formula & symmetry & system & measured & method & remark & result \\
\hline
zincblende zinc monoselenide & - & (001) plane strained biaxially by +0.5% & - & Stillinger-Weber (force field) & - & energy relative to the unstrained cell 0.327 meV/atom; mean in-plane stress, positive in tension 0.462 GPa \\
Ba2ZrSnO6 & P4/mmm & - & - & r²SCAN & doubtful & hole mass (harmonic mean over directions) 1.395 m_e \\
YHg & Pm-3m & -2% biaxial strain in the (001) plane & unstrained YHg (Pm-3m): volume = 24.96 Å³/atom (diffraction) & r²SCAN & - & volume 25.1 Å³ per atom \\
ilmenite-type silver metaantimonate & - & - & AgSbO3 (Fd-3m): band gap = 2.3 eV (powder, spectroscopic ellipsometry) & mBJ & - & calculated smallest direct gap 1.220 eV \\
tetragonal lithium indate & - & +3.6% biaxial strain parallel to (100), zero out-of-plane strain & - & HSE06@PBE & - & calculated smallest direct gap 3.663 eV \\
Mo2S3Te & P3m1 & - & - & HSE06@PBE & - & calculated smallest direct gap 1.322 eV \\
kesterite Cu2ZnSnSe4 & I-4 & at 1 GPa & Cu2ZnSnSe4 (I-4) at ambient pressure: a = 5.68, c = 11.36 Å; Cu2ZnSnSe4 (tetragonal, I-4) at ambient pressure: density = 5.689 g/cm³ & GGA-PBE & - & lattice constant a 5.736 Å; lattice constant c 11.46 Å; density 5.523 g/cm³; mean distance to the nearest neighbour 2.455 Å; shortest distance from Zn to its first shell of neighbours 2.479 Å; longest distance from Zn to its first shell of neighbours 2.479 Å \\
Mn2Ag4GaSn & R-3m & - & - & GGA-PBE & - & volume 17.7 Å³ per atom \\
zinc germanium dinitride & R-3m & (10-10) plane strained biaxially by +1.5% & unstrained ZnGeN2 (orthorhombic, Pna21): band gap = 3.3 eV & LDA & - & calculated band gap 0.38 eV \\
InAlSb2 & P-4m2 & - & - & revPBE & - & elastic constant C33 62.34 GPa; elastic constant C44 29.98 GPa; Poisson's ratio (Hill average) 0.256; Vickers hardness (empirical estimate) 3.596 GPa; longitudinal speed of sound in a polycrystal 3.906 km/s; transverse speed of sound in a polycrystal 2.236 km/s \\
high quartz (silicon(IV) oxide) & - & (0001) plane strained biaxially by +2.4% & unstrained SiO2 (P42/mnm): optical gap = 8.75 eV (single crystal, 290 K, optical absorption threshold) & r²SCAN & - & calculated smallest direct gap 6.476 eV \\
ZrTiV2Co4Si4 & Pm & (001) plane strained biaxially by +2% & - & r²SCAN & - & volume 13.1 Å³ per atom \\